Simulation summary

crystal	symmetry	system	method	remark	result	measured
orthorhombic ordered InP₀.₂₅As₀.₇₅	No. 25	-	PET-OMat-S (machine-learned potential)	-	volume 28.8 Å³/atom	-
Hf2CuAl	Pmmm	-	r2SCAN+SOC	-	volume 17.5 Å³/atom	-
Bi4As2Se3S	Cm	-	HSE	-	computed band gap 0.58 eV	-
Mg2Sc3AlO8	R-3m	-	r²SCAN	-	density 3.533 g/cm³; mean distance to the nearest neighbour 1.988 Å; lattice constant a 6.126 Å; lattice constant c 14.68 Å; mean distance from Al to its 6 nearest neighbours 1.973 Å; mean distance from Sc to its 6 nearest neighbours 2.101 Å	-
trigonal Al₂Ga₂N₃P	No. 156	-	HSE	-	lowest optical phonon at the zone centre (negative if imaginary) 77.07 cm⁻¹	-
PbP2Te4	R-3m	-	rVV10	-	lowest optical phonon at the zone centre (negative if imaginary) -71.54 cm⁻¹	-
α-BiFeO₃	-	uniaxial strain ε = -0.5% along [0001]	TM	-	largest spin moment on one atom 3.761 μB; energy relative to the unstrained cell 0.191 meV/atom; uniaxial stress, positive in tension -0.685 GPa	BiFeO3 (R3c): ordered moment 3.9 μB (for Fe, give or take 0.2, including the spin that spreads onto neighbouring oxygen, at 5 K, by inelastic neutron scattering, on a single crystal)
orthorhombic AuCuSn intermetallic	No. 44	-	HSE	-	volume 19.2 Å³/atom	-
hexagonal GeNaSb	No. 186	-	r²SCAN	-	lowest optical phonon at the zone centre (negative if imaginary) 32.92 cm⁻¹	-
cubic InCu₄Sn intermetallic	No. 216	-	GGA-PBEsol	-	volume 14.8 Å³/atom	-
tetragonal FeAg₂Cu intermetallic	No. 123	-	TM	-	formation energy 0.27 eV/atom	-
orthorhombic ordered Mg₀.₅Hg₀.₅Se	No. 31	-	LDA	-	formation energy -0.67 eV/atom	-
tetragonal strontium manganese germanide (SrMnGe)	No. 129	uniaxial strain ε = -2% along [001]	AM05	-	density of states within about 0.2 eV of the Fermi level 0.658 states/eV per atom; spin polarisation near the Fermi level -35.05 %; largest spin moment on one atom 2.239 μB	unstrained SrMnGe (P4/nmm): ordered moment 3.29 μB (powder, for Mn, neutron diffraction)
BaSrTiSeS3	P21	-	HSE	-	highest zone-centre vibration of the computed cell 470.4 cm⁻¹	-
tetragonal magnesium zinc oxide (MgZn₂O₃)	No. 119	-	HSE	-	computed smallest direct gap 3.173 eV	MgZn2O3 (alloy, P63mc): band gap 3.99 eV (film, optical transmission)
ThNBr	P4/nmm	-1.5% biaxial strain in the (001) plane	LDA	doubtful: it relaxed to a cell whose proportions differ from the given one's by over 8%	lowest optical phonon at the zone centre (negative if imaginary) 88.66 cm⁻¹	-
orthorhombic mercury selenide (HgSe)	No. 62	(100)-plane biaxial strain: -2.25%, cell clamped out of plane	rVV10	without LO-TO splitting	highest zone-center phonon frequency 188 cm-1	unstrained HgSe (F-43m): highest zone-centre phonon 132 cm⁻¹ (far-infrared reflectivity)
stannite Cu2HgGeS4	I-42m	+1% biaxial strain in the (110) plane, other dimensions held	PET-OMAD-S (machine-learned potential)	-	lowest optical phonon at the zone centre (negative if imaginary) 44.84 cm⁻¹	-
cubic FLi₃O₄Se	No. 215	-	WC	-	computed band gap 4.04 eV	-
Pd3TeS3Se2	P3m1	-	LDA	-	density of states within about 0.2 eV of the Fermi level 0.412 states/eV per atom	-
tetragonal zinc indium telluride (ZnIn₂Te₄)	No. 111	-	HSE	-	computed band gap 1.46 eV	ZnIn2Te4 (phase not stated): band gap 1.35 eV (300 K, indirect, unpolarized reflection)
Nb2PdPt5	C222	-	BEEF-vdW	-	formation energy -0.60 eV/atom	-
BaIr	P63/mmc	-	GGA-PBEsol	doubtful	resistivity from phonons at 300 K (in the basal plane) 72.08 μΩ cm; resistivity from phonons at 300 K (along c) 3.375 μΩ cm; electron-phonon coupling constant λ 0.418; electrons' mean free path at 300 K 15.69 nm	-
monoclinic ordered MgSe₀.₇₅Te₀.₂₅	No. 8	-	r²SCAN	-	volume 28.0 Å³/atom	-
trigonal barium aluminum silicide (BaAl₂Si₂)	No. 164	-	GGA-PBEsol	-	resistivity times mean free path, ρλ (in the basal plane) 47.65 10⁻¹⁶ Ω m²; resistivity times mean free path, ρλ (along c) 98.07 10⁻¹⁶ Ω m²; Poisson's ratio (Hill average) 0.261; longitudinal speed of sound in a polycrystal 5.487 km/s; transverse speed of sound in a polycrystal 3.119 km/s; elastic Debye temperature 359.8 K	-
orthorhombic ordered Rb₀.₅Li₀.₅I	No. 63	-	r2SCAN+D3(BJ)	-	mean electronic relative permittivity 2.959; long-wavelength refractive index (mean over directions) 1.720	-
orthorhombic barium strontium magnesium arsenide (BaSrMgAs₂)	No. 36	at 0.5 GPa	GLLB-SC	-	computed smallest direct gap 2.341 eV	-
monoclinic ordered Cs₀.₂Rb₀.₈F	No. 12	-	r²SCAN	-	mean distance from Rb to its 6 nearest neighbours 2.835 Å	-
Au8SF6	R-3	-	GGA-PBEsol	-	volume 15.9 Å³/atom	-
beta-N₄Sn₃	-	-	GGA-PBEsol	-	volume 16.6 Å³/atom	-
Rb4AuHCl2	P2/m	on the lattice of Cs4AuHCl2	mTASK	-	computed smallest direct gap 5.034 eV	-
AlB2-type B₂Cr	No. 191	applied [11̄00]–[112̄0] shear of +2.25%	r2SCAN+SOC	-	net magnetic moment 0.67 μB/atom	-